{"formula": "InGa₂Te₃", "sg": "C2/m", "xc": "r²SCAN+rVV10", "bulk modulus [GPa]": 22}
{"formula": "wurtzite AlN", "sg": "P63mc", "xc": "HSE06", "formation energy [eV per atom]": -1.51, "experimental value": "formation enthalpy = -76.1 kcal/mol (298 K, dissociation pressure)"}
{"formula": "CsCl-type MgPd", "xc": "r²SCAN", "magnetic moment [μB per atom]": 0.00}
{"formula": "KGaGeS4", "sg": "P21", "xc": "G0W0 with spin-orbit coupling", "calculated band gap [eV]": 4.54}
{"formula": "Ge4Te3Se", "sg": "P2/c", "case": "(010) surface", "xc": "band alignment in G0W0 (on r²SCAN's bands)", "remark": "about 0.4 eV less on a face of like energy; the crystal distorts in a learned potential", "ionisation energy by G0W0 [eV]": 4.95, "electron affinity by G0W0 [eV]": 4.43, "margin for making oxygen at pH 7 by G0W0 [eV]": -0.30}
{"formula": "Mg₃SeS₂", "sg": "Cmc2₁", "xc": "derived from HSE06, and from the study of self-trapping (r²SCAN, with the carrier's self-interaction removed), with any spin-orbit correction", "calculated band gap, with any spin-orbit shift, less the depth of the self-trapped hole's level [eV]": 2.33}
{"formula": "V₅Te₈", "sg": "C2/m", "xc": "r²SCAN", "remark": "another defect is cheaper", "energy of the cheapest swap of two unlike atoms [eV]": 4.12}
{"formula": "DyS₂", "sg": "P4/nmm", "case": "(111) surface plane", "xc": "r²SCAN", "adsorption energy of whole H2 in r2SCAN [eV]": -0.17}
{"formula": "Ta₂Ge", "sg": "Pnma", "case": "Coᵢ", "xc": "LDA", "binding energy of one added Co atom [eV]": -1.76, "volume that one added Co atom takes up [Å³]": 12.7, "change of the cell's net moment with one Co atom added [μB]": 0.00}
{"formula": "LaLuO₃", "sg": "Pnma", "xc": "PBEsol ΔSCF", "Stokes shift of Ce³⁺ [eV]": 0.41}
{"formula": "InAl7N8", "sg": "Cm", "case": "(023) surface", "xc": "r²SCAN+rVV10", "surface energy [J/m²]": 2.44}
{"formula": "rock-salt TaC", "sg": "Fm-3m", "case": "dilute S solute", "xc": "r²SCAN", "heat of solution of S on C's site [eV]": 1.15, "heat of solution of S on C's site at saturation [eV]": 2.64, "change of volume by one atom of S on C's site [Å³]": 10.0}
{"formula": "Pr2GaSe", "sg": "Cmcm", "xc": "r²SCAN", "shear modulus [GPa]": 39, "Young's modulus [GPa]": 98}
{"formula": "La₆Ge₃N₂", "sg": "I4/mmm", "xc": "r²SCAN", "volume [Å³ per atom]": 27.3}
{"formula": "hexagonal Ta₂N", "sg": "P3̄1m", "xc": "r²SCAN+rVV10", "magnetic moment [μB per atom]": 0.00}
{"formula": "TiBr4", "sg": "P21/c", "xc": "r²SCAN+rVV10", "magnetic moment [μB per atom]": 0.00}
{"formula": "Li2B2Se5", "sg": "Cmcm", "xc": "r²SCAN+rVV10", "volume [Å³ per atom]": 22.6, "experimental value": "Li2B2Se5 (C2/c): volume = 18.25 Å³/atom (diffraction)"}
{"formula": "FeTaTe₃", "sg": "P2₁/m", "xc": "r²SCAN+rVV10", "formation energy [eV per atom]": -0.31}
{"formula": "Rb₂VO₃", "sg": "Cmce", "xc": "HSE06", "calculated least direct gap [eV]": 2.76, "calculated band gap with spin-orbit coupling [eV]": 2.75}
{"formula": "BaNi2(AsO4)2", "sg": "R-3", "case": "neutral Ni vacancy, Ni-rich", "xc": "r²SCAN+U", "formation energy [eV]": 5.48}
{"formula": "Zr₃AgN", "sg": "Cmcm", "xc": "r²SCAN", "magnetic moment [μB per atom]": 0.00}
{"formula": "Mo₁₆FeNi₃₁", "sg": "Fmm2", "case": "spin-unpolarized", "xc": "r²SCAN", "density [g/cm³]": 9.82, "cohesive energy [eV/atom]": 5.00, "states at Fermi level [per eV per atom]": 0.702}
{"formula": "Pb8HfZr4Ti3O24", "sg": "I4mm", "xc": "r²SCANh", "formation energy [eV per atom]": -2.65}
{"formula": "HfTi₃O₈", "sg": "P2/c", "case": "vanadium-on-titanium substitution", "xc": "r²SCAN, against HSE06's band edges", "defect's donor level, below the conduction-band bottom [eV]": 1.91, "defect's acceptor level, above the valence-band top [eV]": 3.05, "defect's deepest level, from the nearer band edge [eV]": 1.91}